DFT results

| crystal | symmetry | experimental value | theory | result |
|---|---|---|---|---|
| Au2Al2Bi | I4/mmm, #139 | - | r²SCAN | unscreened plasma energy of free electrons 7.02 eV; least unscreened plasma energy over polarisations 5.79 eV; lowest plasmon 11.37 eV; plasmonic quality −ε1/ε2 at 633 nm 0.90; sunlight absorbed by an opaque piece 25 %; daylight through a 10 nm film 18 % |
| BiZnInS4 | Imma | - | r²SCAN | electron density of states mass 0.24 m_e; effective density of conduction states at 300 K 3e+18 per cm³; distance to the next conduction band 0.34 eV; hole mass 0.91 m_e; hole density of states mass 2.1 m_e; effective density of valence states at 300 K 7.4e+19 per cm³ |
| MgSO4 | Pnma, #62 | MgSO4 (Cmcm): quadrupole coupling = 2.14 MHz (for S, for ³³S, by solid-state NMR) | r²SCAN | quadrupole coupling size (S) 2.63 MHz; highest NQR line (S) 1.34 MHz |
| Sc4NIBr4 | C2/m, #12 | - | r2SCAN+rVV10 | mean Bader charge (Sc) 1.51 e; mean Bader charge (N) -2.21 e; mean Bader charge (I) -0.75 e; mean Bader charge (Br) -0.77 e |
| In3CrF6 | R-3, #148 | - | r2SCAN+U | shear modulus 8.9 GPa; Young's modulus 23.8 GPa; Poisson ratio 0.34; density 5.15 g/cm³; hydrostatic bulk modulus 25.0 GPa; universal anisotropy index 3.1 |
| CeNpBr6 | C2/m, #12 | - | r2SCAN+rVV10 | electron mass within layers 6.9 m_e; electron density of states mass 14 m_e; effective density of conduction states at 300 K 1.3e+21 per cm³; distance to the next conduction band of its spin 0.00 eV; hole density of states mass 24 m_e; effective density of valence states at 300 K 2.9e+21 per cm³ |
| Ca2SeAt2 | R-3m, #166 | - | r2SCAN+rVV10 | field gradient Vzz (At) 14.1 ×10²¹ V/m²; field gradient's asymmetry (At) 0.00 |
| Co3Ge | P6_3/mmc, #194 | - | r²SCAN | field gradient Vzz (Co) 5.35 ×10²¹ V/m²; field gradient's asymmetry (Co) 0.92; quadrupole coupling size (Co) 54.3 MHz; highest NQR line (Co) 10.6 MHz; field gradient Vzz (Ge) -1.26 ×10²¹ V/m²; field gradient's asymmetry (Ge) 0.00 |